GGA-PBEsol run on AlAsIn2Sb2 (P3m1) finished: length of lattice vector a = 4.429 Å, c lattice constant = 10.81 Å
GGA-PBE run on AsNiSe (P213), P incorporated on the As sublattice (P_{As}), sublattice concentration 1/8 finished: length of lattice vector a = 5.861 Å, average bond length at the dopant site (4 nearest neighbors) = 2.344 Å, change in average atomic volume = -0.937 %
r2SCAN+D3(BJ) run on SSeZr (P3m1) finished: length of lattice vector a = 3.729 Å, c lattice constant = 18.03 Å
r²SCAN run on AlGa2In2P5 (Cm), Sn incorporated on the In sublattice (Sn_{In}) (site 1 of 2), sublattice concentration 1/6 finished: length of lattice vector a = 13.12 Å, lattice constant b = 3.981 Å, c lattice constant = 9.850 Å, average bond length at the dopant site (4 nearest neighbors) = 2.577 Å, change in average atomic volume = 0.522 %
r²SCAN run on C2CrTi (R-3m), Hf incorporated on the Ti sublattice (Hf_{Ti}), sublattice concentration 1/7 (remark: doubtful: the cells may be in different spin or electronic states, so their differences needn't come from the stated change) finished: length of lattice vector a = 3.032 Å, c lattice constant = 14.51 Å, change in average atomic volume = 5.476 %
r²SCAN run on CaO4Zn3 (Amm2) finished: length of lattice vector a = 3.382 Å, lattice constant b = 7.854 Å, c lattice constant = 8.256 Å, ρ = 4.547 g/cc, mean nearest-neighbor separation = 1.985 Å, minimum interatomic distance = 1.943 Å
GGA-PBE run on Mo5Ti (P2/m) finished: length of lattice vector a = 2.762 Å, lattice constant b = 4.452 Å, c lattice constant = 7.688 Å, ρ = 9.268 g/cc, mean nearest-neighbor separation = 2.708 Å, conventional unit cell angle β = 90.39 degrees
GGA-PBE run on In2Al3Sb5 (Cm) finished: length of lattice vector a = 7.816 Å, lattice constant b = 4.515 Å, c lattice constant = 18.61 Å
GGA-PBE run on Al3Sb3Zr10 (P-62m), Zn incorporated on the Al sublattice (Zn_{Al}), sublattice concentration 1/6 finished: length of lattice vector a = 8.366 Å, c lattice constant = 5.729 Å, average bond length at the dopant site (11 nearest neighbors) = 3.040 Å, change in average atomic volume = -0.225 %
GGA-PBE run on NbO2 (C2/m) finished: length of lattice vector a = 13.27 Å, lattice constant b = 3.890 Å, c lattice constant = 6.868 Å, ρ = 5.023 g/cc, mean nearest-neighbor separation = 1.939 Å, conventional unit cell angle β = 111.3 degrees [expt.: NbO2 (I41/a): density 5.9 g/cm³ (single crystal, 293 K)]
GGA-PBEsol run on beta-tin Si finished: length of lattice vector a = 4.774 Å, c lattice constant = 2.639 Å, ρ = 3.101 g/cc, mean nearest-neighbor separation = 2.477 Å, mean Si–neighbor distance (6 nearest neighbors) = 2.531 Å [expt.: Si (diamond type, Fd-3m): density 2.33 g/cm³]
GGA-PBE run on Co2Nb (I41/amd), (001) biaxial strain, ε_∥ = -1% finished: length of lattice vector a = 4.703 Å, c lattice constant = 6.788 Å
GGA-PBE run on ordered NbW0.5Mo0.5 (Cmm2) finished: length of lattice vector a = 3.225 Å, lattice constant b = 4.581 Å, c lattice constant = 9.144 Å, ρ = 11.44 g/cc, mean nearest-neighbor separation = 2.748 Å, minimum interatomic distance = 2.703 Å
GGA-PBE run on tetragonal C2La (I4/mmm) finished: length of lattice vector a = 3.947 Å, c lattice constant = 6.574 Å, ρ = 5.283 g/cc, mean nearest-neighbor separation = 1.744 Å, minimum interatomic distance = 1.296 Å [expt.: a = 3.93, c = 6.56 Å (C11), density 5.29 g/cm³ (tetragonal, 298 K)]
GGA-PBEsol run on AuNi7 (Fm-3m) finished: length of lattice vector a = 7.121 Å
GGA-PBEsol run on TiSe (Pnma) finished: length of lattice vector a = 6.397 Å, lattice constant b = 3.410 Å, c lattice constant = 6.174 Å [expt.: a = 6.462, b = 3.494, c = 6.222 Å (X-ray diffraction, on the paper's own axes)]
r²SCAN run on AlNbO4 (Pbcn), N incorporated on the O sublattice (N_{O}) (next to 1 Al and 2 Nb), sublattice concentration 1/32 finished: length of lattice vector a = 4.489 Å, lattice constant b = 11.31 Å, c lattice constant = 4.765 Å, average bond length at the dopant site (3 nearest neighbors) = 2.045 Å, change in average atomic volume = 0.495 %
GGA-PBEsol run on K2MnO7V2 (P-421m), Ti incorporated on the vanadium sublattice (Ti_{V}), sublattice concentration 1/4 finished: length of lattice vector a = 8.587 Å, c lattice constant = 5.499 Å, average bond length at the dopant site (4 nearest neighbors) = 1.822 Å, change in average atomic volume = 0.881 %
GGA-PBEsol run on SnGe3Se2Te2 (Cm) finished: length of lattice vector a = 13.58 Å, lattice constant b = 4.123 Å, c lattice constant = 7.309 Å, ρ = 6.187 g/cc, mean nearest-neighbor separation = 2.735 Å, conventional unit cell angle β = 100.5 degrees
LDA run on LiZn, thin (001)-oriented layer, film thickness ~7 Å finished: length of lattice vector a = 4.204 Å, mean nearest-neighbor separation = 2.551 Å, vertical height h between the lowest and highest atoms = 6.603 Å
GGA-PBEsol run on CdCl3K (Pm-3m) finished: length of lattice vector a = 5.158 Å
GGA-PBE run on K2LiAgS2 (P-4m2), Ba substituting for K, 1 in 8 finished: length of lattice vector a = 4.397 Å, c lattice constant = 7.525 Å, average bond length at the dopant site (9 nearest neighbors) = 3.311 Å, change in average atomic volume = 3.892 %
GGA-PBEsol run on 2H-AlP finished: length of lattice vector a = 3.859 Å, c lattice constant = 6.336 Å
GGA-PBE run on GaInPSb (Pmm2), Hf incorporated on the In sublattice (Hf_{In}), 25% Hf substitution finished: length of lattice vector a = 4.252 Å, lattice constant b = 4.311 Å, c lattice constant = 6.125 Å, average bond length at the dopant site (4 nearest neighbors) = 2.675 Å, change in average atomic volume = -0.143 %
GGA-PBE run on AsIn4N3 (P-43m) finished: length of lattice vector a = 5.335 Å
GGA-PBEsol run on PtSbSr (P-6m2), Sn incorporated on the Sb sublattice (Sn_{Sb}), (0001) biaxial strain ε_∥ = +0.75% (ordered-cell indexing), 25% Sn finished: length of lattice vector a = 4.545 Å, c lattice constant = 4.386 Å, average bond length at the dopant site (3 nearest neighbors) = 2.620 Å, change in average atomic volume = -0.208 %
GGA-PBE run on CSZr2 MAX phase finished: length of lattice vector a = 3.422 Å, c lattice constant = 12.22 Å, ρ = 6.072 g/cc, mean nearest-neighbor separation = 2.417 Å, minimum interatomic distance = 2.326 Å [expt.: a = 3.4, c = 12.11 Å (hexagonal), density 6.2 g/cm³]
GGA-PBEsol run on Al2B3N5 (Cm), Sn incorporated on the Al sublattice (Sn_{Al}) (site 1 of 2), sublattice concentration 1/6 finished: length of lattice vector a = 9.099 Å, lattice constant b = 2.777 Å, c lattice constant = 7.004 Å, average bond length at the dopant site (4 nearest neighbors) = 2.032 Å, change in average atomic volume = 3.287 %
r²SCAN run on LiPd2Sn (Fm-3m), Fe incorporated on the Pd sublattice (Fe_{Pd}), sublattice concentration 1/16 finished: length of lattice vector a = 6.287 Å, average bond length at the dopant site (8 nearest neighbors) = 2.692 Å, change in average atomic volume = -0.400 %
GGA-PBEsol run on AuZn (R-3m) finished: length of lattice vector a = 4.423 Å, c lattice constant = 5.428 Å, ρ = 14.21 g/cc, mean nearest-neighbor separation = 2.709 Å, mean Zn–neighbor distance (8 nearest neighbors) = 2.710 Å
GGA-PBEsol run on ScAl3O6 (R3) finished: length of lattice vector a = 4.918 Å, c lattice constant = 13.22 Å
GGA-PBEsol run on AgAu2 (Immm), Ga substituting for Au, 10% Ga finished: length of lattice vector a = 2.835 Å, lattice constant b = 4.124 Å, c lattice constant = 8.611 Å, average bond length at the dopant site (12 nearest neighbors) = 2.855 Å, change in average atomic volume = -0.379 %